Formula & Method & V/N [Å^3/atom] & observed \\
\hline
zinc-blende AlN & DFT-LDA & 10 & AlN (P63mc): volume = 10.43 Å³/atom (diffraction) \\